Simulation summary

| Formula | Symmetry | System | Functional | Remark | Result | lab value |
|---|---|---|---|---|---|---|
| monoclinic InAl₃SbAs₃ | Pm | - | r2SCAN meta-GGA | - | calculated direct gap E_g,dir 1.094 eV | - |
| orthorhombic Y₂Pd₂CdHgGe₄ | C222 | - | LAK | doubtful: it includes the strain energy of another functional's geometry | formation energy referenced to the I4̄m2 phases of YPdCdGe₂ and YPdHgGe₂ 2.214 meV atom⁻¹ | - |
| orthorhombic SbPO₄ | Cmcm | - | r²SCAN+D3(BJ) | - | volume 13.6 Å3/atom | - |
| tetragonal InGaN₂ | P4̄m2 | - | SCAN0 | - | calculated band gap 2.23 eV | In0.5Ga0.5N (alloy, wurtzite, P63mc): band gap = 1.75 eV (film, 295 K, optical absorption) |
| cubic CuHf₃N₄ | Pm3̄m | - | PET-OMAD-S (machine-learned potential) | - | polycrystalline longitudinal sound velocity 5.962 km s⁻¹; v_t (polycrystal) 3.568 km s⁻¹; Debye characteristic temperature from elastic data 529.3 K | - |
| triclinic Cd₃Hg₃S₂Se₄ | P1 | - | rVV10 | doubtful: it includes the strain energy of another functional's geometry | heat of formation -0.35 eV/atom | - |
| tetragonal Au₂InGaS₄ | I4̄ | - | MACE-MPA-0 (machine-learned potential) | - | volume 23.2 Å3/atom | - |
| rhombohedral BaPbTe₂ | R3̄m | - | GLLB-SC | - | electron effective mass 0.25 m₀ | - |
| orthorhombic PbTiO₃ | Imma | - | MACE-MPA-0 (machine-learned potential) | - | heat of formation -2.35 eV/atom | PbTiO3 (macedonite, P4mm): formation enthalpy = -1198.7 kJ/mol (298.15 K) |
| β-BeO | - | - | GLLB-SC | - | calculated band gap 11.02 eV | BeO (wurtzite, P63mc): band gap = 10.6 eV |
| hexagonal LaZrB₄ | P6/mmm | - | mBEEF | - | volume 11.7 Å3/atom | - |
| Sc2TiRuAl2 | I4mm | - | SevenNet-0 (machine-learned potential) | doubtful: it relaxed to a cell whose proportions differ from the given one's by over 8% | bulk elastic modulus 96 GPa | - |
| BaNi3 | R-3m | +1% uniaxial strain along [0001] | DFT (PBEsol) | - | minimum optical phonon frequency ω_min at the Γ point (imaginary modes negative) 47.39 cm^-1 | - |
| orthorhombic SrEuIr₄Ge₄ | Cmmm | - | MACE-MPA-0 (machine-learned potential) | - | volume 19.3 Å3/atom | - |
| orthorhombic InB₄N₅ | Imm2 | at 3 GPa | MS2 | - | calculated band gap 2.05 eV | - |
| tetragonal TiCo₄Ge₃ | I4/mmm | - | r2SCAN meta-GGA | doubtful | heat of formation -0.20 eV/atom | - |
| monoclinic Au₂ZnIn₂Se₄S | Cm | - | LMBJ | - | calculated band gap 0.17 eV | - |
| AuCuSi | F-43m | - | SevenNet-l3i5 (machine-learned potential) | - | modulus of rigidity (Hill average) 27.39 GPa; aggregate Young's modulus Y (VRH) 77.05 GPa; C11 164.9 GPa; C12 123.4 GPa; C44 32.98 GPa; Hill-averaged Poisson ratio 0.406 | - |
| In2GaAlN4 | R3m | - | HSE06 hybrid DFT | - | volume 13.1 Å3/atom | - |
| monoclinic YNbO₄ | P2/c | ε_[100] = -1.2%, uniaxial | CHGNet 0.3.0 (machine-learned potential) | - | minimum optical phonon frequency ω_min at the Γ point (imaginary modes negative) 107.8 cm^-1 | - |
| triclinic RbGaBr₆ | P1 | - | DFT-LDA | - | volume 33.9 Å3/atom | - |
| orthorhombic NiSi | Pmmn | [010]–[100] shear strain: +1.5% | r2SCAN meta-GGA | - | minimum optical phonon frequency ω_min at the Γ point (imaginary modes negative) 184.7 cm^-1 | - |
| monoclinic H₄SnAs₂F₂ | C2/m | - | r²SCAN+D3(BJ) | - | crystal density 3.751 g/cc; nearest-neighbor distance averaged over all atoms 1.668 angstrom; lattice parameter a 12.56 angstrom; cell parameter along the b axis 4.157 angstrom; unit-cell edge length c 5.457 angstrom; lattice parameter β (conventional cell) 105.1 ° | - |
| tetragonal LiBO₂ | - | - | r2SCAN meta-GGA | - | static relative permittivity 7.7 | - |